| Compound | Space group | Case | lab value | Theory | Remark | Result |
|---|---|---|---|---|---|---|
| TeO3 | No. 182 | - | TeO3 (R-3c): band gap 3.1 eV (reanalysis of a published diffuse reflectance spectrum) | HSE | - | theoretical largest spacing between adjacent energy levels near the Fermi level 1.879 eV; theoretical HOMO-LUMO gap 1.879 eV |
| barium zirconium phosphide (BaZrP2) | No. 166 | (11-20) surface, slab thickness = 3.9 Å | - | vdW-DF-cx | - | CBM depth below vacuum 2.59 eV |
| potassium iridium bromide (K2IrBr6) | No. 12 | (0 0 1) surface, slab thickness = 11.9 Å | - | HSE | doubtful | CBM depth below vacuum 5.66 eV |
| indium gallium phosphide (InGaP2) | No. 65 | - | - | HSE | - | Voigt–Reuss–Hill shear modulus 33.55 GPa; Hill Young's modulus EH 86.95 GPa; VRH Poisson's ratio 0.296; empirical Vickers hardness estimate 5.066 GPa; polycrystalline longitudinal elastic wave velocity vl 5.224 km/s; transverse elastic wave velocity in the polycrystal 2.813 km/s |
| Sn2S3Se | Cm | - | - | rev-vdW-DF2 | - | theoretical band-gap energy 0.89 eV |
| ScZrNi4Ga2 intermetallic | No. 38 | - | - | r²SCAN | - | unit-cell parameter a 8.057 Å; unit-cell edge length b 4.050 Å; unit cell dimension c 7.019 Å; mass per unit volume 7.402 g cm⁻³; average nearest-neighbor distance 2.490 Å; mean bond length at the Zr site for 8-fold coordination 2.683 Å |
| HfTiRh6 intermetallic | No. 123 | neutral point defect Ti_Hf, 32-atom simulation cell, with respect to the elemental phases | - | HSE | doubtful: it includes the strain energy of another functional's geometry | defect formation enthalpy ΔHf 0.59 eV |
| IrZn8 | I4/mmm | (100) surface, 4.1 Å film | - | HISS | - | average DOS within approximately ±0.2 eV of the Fermi level 0.297 states/eV per atom |